## Ca$_2$HfGeO$_6$ (R3)
HSE06 results
calculated least direct gap: 5.84 eV
calculated band gap with spin-orbit coupling: 5.68 eV

## strontium lead cadmium oxide SrPbCdO$_4$ (Pmc2$_1$)
HSE06 results
calculated least direct gap: 1.90 eV

## magnesium aluminum telluride MgAl$_2$Te$_4$ (Fd-3m)
HSE06 results
calculated least direct gap: 1.42 eV
calculated band gap with spin-orbit coupling: 1.07 eV

## lanthanum zirconium oxide La$_2$ZrO$_5$ (Pnma)
HSE06 results
calculated least direct gap: 5.21 eV
calculated band gap with spin-orbit coupling: 5.20 eV

## Be$_2$GeO$_4$ (I-42d)
PBEsol results
calculated least direct gap: 3.87 eV

## PbGe$_2$O$_6$ (P-31m)
HSE06 results
calculated least direct gap: 1.74 eV
calculated band gap with spin-orbit coupling: 1.68 eV

## BaCuAlSi$_2$S$_7$ (P3$_1$)
HSE06 results
calculated least direct gap: 2.75 eV

## Ruddlesden-Popper SrLa$_2$Al$_2$O$_7$ (I4/mmm)
HSE06 results
calculated least direct gap: 4.68 eV

## strontium calcium manganese oxide SrCaMn$_2$O$_6$ (P2$_1$/m)
HSE06 results
calculated least direct gap: 2.18 eV

## Sr$_2$Cd$_2$SbAsF$_2$ (P4mm)
HSE06 results
calculated least direct gap: 1.42 eV
calculated band gap with spin-orbit coupling: 1.25 eV

## chrysoberyl (beryllium aluminium oxide)
HSE06 results
calculated least direct gap: 8.33 eV
expt.: band gap = 9.0 eV (chrysoberyl, single crystal)

## Ge$_2$Si$_2$O$_7$ (C2/c)
HSE06 results
calculated least direct gap: 5.50 eV
calculated band gap with spin-orbit coupling: 5.50 eV

## SrCdPF (P4/nmm)
HSE06 results
calculated least direct gap: 2.08 eV
calculated band gap with spin-orbit coupling: 2.06 eV

## lead tin oxide PbSn$_3$O$_8$ (P2/m)
HSE06 results
calculated least direct gap: 1.89 eV

## boron nitride (F-43m)
HSE06 results
calculated least direct gap: 10.59 eV
expt.: BN (hexagonal layered, P63/mmc): smallest direct gap = 6.36 eV (film, 300 K, photocurrent excitation spectroscopy)

## BeGeN$_2$ (P3m1)
HSE06 results
calculated least direct gap: 5.29 eV
calculated band gap with spin-orbit coupling: 3.62 eV
expt.: BeGeN2 (Pmc21): band gap = 4.9 eV (powder, diffuse reflectance)

## bismuth cadmium oxide Bi$_2$Cd$_2$O$_7$ (Fd-3m)
HSE06 results
calculated least direct gap: 0.44 eV
calculated band gap with spin-orbit coupling: 0.42 eV
density: 8.30 g/cm³
energy above competing phases: 63 meV/atom

## calcium bismuth oxide Ca$_2$Bi$_2$O$_7$ (Imma)
r2SCAN results
calculated least direct gap: 1.11 eV
calculated band gap with spin-orbit coupling: 1.04 eV

## TiVO3 (R-3)
HSE06 results
calculated least direct gap: 1.66 eV